DFT results

Experimentally, PbSe (Fm-3m) has a smallest direct gap of 0.29 eV (rocksalt, 300 K).
Q: What does HSE06 hybrid DFT give for rock-salt PbSe (space group Fm-3m)?
A: The computed least direct gap is 0.77 eV.

Q: What does HSE06 hybrid DFT give for CoCuCa2N2 (space group Pmmm, #47)?
A: The computed least direct gap is 1.26 eV.

Task: estimate the HSE06 hybrid DFT result for chalcopyrite SnMgP2.
Answer: computed least direct gap 2.13 eV, density 3.41 g/cm³ and energy above competing phases -3 meV/atom

Task: estimate the HSE06 hybrid DFT result for Cs3Cd2F7 (space group I4/mmm).
Answer: computed least direct gap 6.66 eV

Q: What does r²SCANh give for VSbO5 (space group Cc, #9)?
A: The computed least direct gap is 3.48 eV, the density is 4.35 g/cm³ and the energy above competing phases is 208 meV/atom.

Q: What does r²SCANh give for CdSr3O4 (space group Pm-3m, #221)?
A: The computed least direct gap is 2.01 eV, the computed band gap with spin-orbit coupling is 1.85 eV, the density is 5.69 g/cm³ and the energy above competing phases is 41 meV/atom.

Q: What does HSE06 hybrid DFT give for GaLa2N3 (space group C2/c, #15)?
A: The computed least direct gap is 2.78 eV and the computed band gap with spin-orbit coupling is 2.63 eV.

Task: estimate the HSEsol result for Cu2BeSiTe4 (space group I-42m).
Answer: computed least direct gap 1.12 eV, density 5.73 g/cm³ and energy above competing phases 16 meV/atom

Q: What does HSE06 hybrid DFT give for BaVS3 (space group Cmc21)?
A: The computed least direct gap is 1.96 eV.

When Bi4Ge3O12 (I-43d) is measured, the band gap is 4.1 eV (eulytite, 298 K, approximate value).
Q: What does HSE06 hybrid DFT give for Bi4Ge3O12 (space group I-43d)?
A: The computed least direct gap is 4.99 eV and the computed band gap with spin-orbit coupling is 4.47 eV.

Task: estimate the r²SCANh result for LuWO4 (space group P2/c).
Answer: computed least direct gap 1.43 eV, density 10.01 g/cm³ and energy above competing phases 55 meV/atom

Task: estimate the HSE06 hybrid DFT result for GeSiS4 (space group I-4).
Answer: computed least direct gap 3.79 eV and computed band gap with spin-orbit coupling 3.47 eV

Q: What does HSE06 hybrid DFT give for TlTeF5 (space group Pnma, #62)?
A: The computed least direct gap is 6.13 eV.

Q: What does HSE06 hybrid DFT give for GaNaO2 (space group Pna21, #33)?
A: The computed least direct gap is 4.66 eV.

Measurements on Ga2BaAs2 (phase not stated) find a density of 5.53 g/cm³ (200 K, calculated from X-ray cell).
Task: estimate the HSE06 hybrid DFT result for Ga2BaAs2 (space group P21/c, #14).
Answer: computed least direct gap 1.83 eV, density 5.44 g/cm³ and energy above competing phases -24 meV/atom

In experiments on CaF2 (Fm-3m), the smallest direct gap is 12.1 eV (far-UV reflectance).
Q: What does HSE06 hybrid DFT give for CaF2 (space group Fm-3m, #225)?
A: The computed least direct gap is 9.80 eV.

Q: What does HSE06 hybrid DFT give for SmKS2 (space group R-3m, #166) (remark: 4f levels left out)?
A: The computed least direct gap is 3.79 eV.

Q: What does HSE06 hybrid DFT give for CdNH2I (space group Pmma, #51)?
A: The computed least direct gap is 3.62 eV.

Q: What does HSE06 hybrid DFT give for Dy2SrO4 (space group Pnma, #62) (remark: 4f levels left out)?
A: The computed least direct gap is 5.22 eV.

Q: What does HSE06+D3 give for GaCdSbS (space group R3m, #160)?
A: The computed least direct gap is 0.97 eV, the density is 5.34 g/cm³ and the energy above competing phases is 14 meV/atom.

Q: What does HSE06 hybrid DFT give for Ag2SrGeS4 (space group I222, #23)?
A: The computed least direct gap is 1.61 eV.

Q: What does r2SCAN meta-GGA give for CaCdW2O8 (space group I-4)?
A: The computed least direct gap is 3.73 eV.

Task: estimate the HSE06 hybrid DFT result for Sb3S4Cl (space group C2/m, #12).
Answer: computed least direct gap 1.88 eV, computed band gap with spin-orbit coupling 1.84 eV, density 3.71 g/cm³ and energy above competing phases 44 meV/atom

Task: estimate the HSE06 hybrid DFT result for Ti2PbO5 (space group Pmmn, #59).
Answer: computed least direct gap 3.98 eV

Q: What does HSE06 hybrid DFT give for Ge2Te3 (space group Cc, #9)?
A: The computed least direct gap is 0.82 eV.

Q: What does HSE06 hybrid DFT give for In2ZnSeS3 (space group P1, #1)?
A: The computed least direct gap is 2.35 eV.

Task: estimate the r²SCAN+rVV10 result for ReSrN3 (space group C2/c, #15).
Answer: computed least direct gap 2.36 eV

Q: What does HSEsol give for TiCdLi2O4 (space group P2/c, #13)?
A: The computed least direct gap is 4.76 eV, the computed band gap with spin-orbit coupling is 4.54 eV, the density is 5.08 g/cm³ and the energy above competing phases is 61 meV/atom.

Task: estimate the HSE06 hybrid DFT result for Ba3SbBO3 (space group P63/mmc, #194).
Answer: computed least direct gap 2.43 eV

Q: What does HSE06 hybrid DFT give for NbNaRb2S4 (space group Fddd, #70)?
A: The computed least direct gap is 3.40 eV.

Task: estimate the HSE06 hybrid DFT result for K3OI (space group Pm-3m).
Answer: computed least direct gap 2.30 eV

Task: estimate the HSE06 hybrid DFT result for Ni2FeSbO6 (space group R3).
Answer: computed least direct gap 3.30 eV